crystal; space group; system; expt.; theory; remark; volume [Å³/atom]
TaWSe5; C2/c; -; -; GAM; -; 26
tetragonal Hg2GeS4; I-42m; -; -; HSE06; -; 26
AlSe; P63mc; -; -; PET-OMat-S+D3(BJ) (machine-learned potential); -; 25
rhombohedral Sc2Pd4ZnIn; R-3m; +1.5% biaxial strain parallel to (11-20); -; PET-OMAD-S (machine-learned potential); -; 16
Na2NiCl5; I4mm; -; -; PBEsol; doubtful: it relaxed to a cell whose proportions differ from the given one's by over 8%; 23
monoclinic PbH4; C2/c; at a pressure of 1 GPa; -; rev-vdW-DF2; -; 14
In2Ga2P3As; Pm; +0.75% biaxial strain in the (001) plane; -; GFN1-xTB (tight binding); -; 24
monoclinic Ag2CdSnSe2Te2; C2; -; -; LDA; -; 29
monoclinic ZrTi2GeO8; Cm; -; -; rigid-ion Morse (force field); -; 12
orthorhombic Pd4Cu5; Immm; -; -; MACE-MPA-0 (machine-learned potential); -; 14
monoclinic Ti3Te4; C2/m; at a pressure of 4.5 GPa; -; r2SCAN; -; 23
Cu3Au-type Pt3In; -; -; volume 15.86 Å³/atom (diffraction); PBEsol; -; 16